Compound  Symmetry  Theory  Volume [Å³ per atom]  measured
Cu-Al compound CuAl2  Cmcm  EAM (force field)  15  CuAl2 (I4/mcm): volume 14.96 Å³/atom (diffraction)